rhombohedral germanium monophosphide (R3̄m) by r2SCAN+D3(BJ) => density of states within about 0.2 eV of the Fermi level 0.035 states/eV per atom, shear modulus (Hill average) 32.09 GPa, Young's modulus (Hill average) 76.63 GPa, elastic constant C11 160.4 GPa, elastic constant C12 35.14 GPa, elastic constant C13 10.49 GPa
FeB-type titanium monosilicide, under +4.5% shear between [001] and [010] by DFT-PBEsol => density of states within about 0.2 eV of the Fermi level 0.305 states/eV per atom, energy relative to the unstrained cell 9.068 meV/atom, shear stress 4.421 GPa
rhombohedral SrGe₂P₂ (R3̄m) by r2SCAN+rVV10 => density of states within about 0.2 eV of the Fermi level 0.046 states/eV per atom
Hg2SnS2Te (I4/mmm) by WC => density of states within about 0.2 eV of the Fermi level 0.289 states/eV per atom
Au2CuSn4 (C2/m), at 0.5 GPa by DFT-r2SCAN => density of states within about 0.2 eV of the Fermi level 0.318 states/eV per atom
trigonal In₆Rh₂Pt (P3̄m1), constrained to the Mg₆Rh₂Pt lattice by DFT-PBEsol => density of states within about 0.2 eV of the Fermi level 0.381 states/eV per atom
tetragonal Nb₃B₂ (P4/mbm), (001) in-plane biaxial strain of -1.2% by DFT-r2SCAN => density of states within about 0.2 eV of the Fermi level 0.251 states/eV per atom, energy relative to the unstrained cell 6.491 meV/atom, mean in-plane stress, positive in tension -6.814 GPa
tetragonal Hf₅MoNi₄ (P4/mmm), constrained to the Hf₅MoRu₄ lattice by DFT-r2SCAN => density of states within about 0.2 eV of the Fermi level 0.908 states/eV per atom, shear modulus (Hill average) 42.24 GPa, Young's modulus (Hill average) 114.2 GPa, elastic constant C11 194.3 GPa, elastic constant C12 107.0 GPa, elastic constant C13 92.90 GPa
cubic TmCd₃ (Pm3̄m) by rMS-RPBEl => density of states within about 0.2 eV of the Fermi level 2.132 states/eV per atom, mean Fermi velocity 2.214 10⁵ m/s, spin polarisation near the Fermi level -71.37 %, largest spin moment on one atom 1.352 μB
orthorhombic Mg₃YLu₂Pd₂Au (Amm2) by MS2 => density of states within about 0.2 eV of the Fermi level 0.756 states/eV per atom
orthorhombic Fe₅Al₃ (Cmmm) by DFT (LDA) => density of states within about 0.2 eV of the Fermi level 0.918 states/eV per atom, spin polarisation near the Fermi level -31.66 %, shear modulus (Hill average) 132.1 GPa, Young's modulus (Hill average) 332.1 GPa, largest spin moment on one atom 1.939 μB, Poisson's ratio (Hill average) 0.257
rhombohedral Sc₃Hf₂N₄ (R3̄m) by DFT-r2SCAN => density of states within about 0.2 eV of the Fermi level 0.316 states/eV per atom
tetragonal NdPd₂Sn₂ (I4/mmm), constrained to the NdPd₂Ge₂ lattice by mBEEF => density of states within about 0.2 eV of the Fermi level 1.370 states/eV per atom, spin polarisation near the Fermi level 58.72 %, largest spin moment on one atom 3.123 μB
CoCuIn (I4mm), at 8 GPa by DFT-PBEsol => density of states within about 0.2 eV of the Fermi level 0.619 states/eV per atom, mean Fermi velocity 3.145 10⁵ m/s
Y3ScGa4 (Im-3m) by DFT-r2SCAN => density of states within about 0.2 eV of the Fermi level 0.399 states/eV per atom
tetragonal Hg₂Cd₂S₃Te (P4mm) by DFT-PBEsol => density of states within about 0.2 eV of the Fermi level 0.179 states/eV per atom
Mg4Ce2PtCu (Amm2), +2.25% shear strain between [100] and [010] by DFT-PBEsol => density of states within about 0.2 eV of the Fermi level 2.603 states/eV per atom, spin polarisation near the Fermi level 70.82 %, largest spin moment on one atom 0.741 μB, energy relative to the unstrained cell 1.916 meV/atom, shear stress 1.260 GPa
hexagonal Nb₄Ni₃ (P6/mmm) by SOGGA => density of states within about 0.2 eV of the Fermi level 1.021 states/eV per atom
γ′-tetracobalt nitride, at p = 16 GPa by DFT-PBEsol => density of states within about 0.2 eV of the Fermi level 1.319 states/eV per atom, spin polarisation near the Fermi level -73.83 %, largest spin moment on one atom 1.868 μB [measured: Co4N (Pm-3m): ordered moment 1.43 μB (film, for Co, 300 K, XMCD)]
Y2MnNi4As3 (P-4m2) by DFT (LDA) => density of states within about 0.2 eV of the Fermi level 0.659 states/eV per atom, spin polarisation near the Fermi level 1.99 %, largest spin moment on one atom 2.919 μB
tetragonal MnCo₃Pt₂Ni₂ (P4̄m2), at p = 12 GPa by DFT-r2SCAN => density of states within about 0.2 eV of the Fermi level 0.544 states/eV per atom, spin polarisation near the Fermi level -49.79 %, largest spin moment on one atom 3.662 μB
hexagonal CaZnSi (P6₃/mmc), (0001) in-plane biaxial strain of -1.5% by DFT-r2SCAN => density of states within about 0.2 eV of the Fermi level 0.242 states/eV per atom, energy relative to the unstrained cell 5.541 meV/atom, mean in-plane stress, positive in tension -2.659 GPa
monoclinic Ni₂Se₃ (P2₁/m), constrained to the Ti₂Se₃ lattice by DFT-r2SCAN => density of states within about 0.2 eV of the Fermi level 0.836 states/eV per atom
orthorhombic cobalt monoboride (Pnma) by DFT (LDA) => density of states within about 0.2 eV of the Fermi level 0.208 states/eV per atom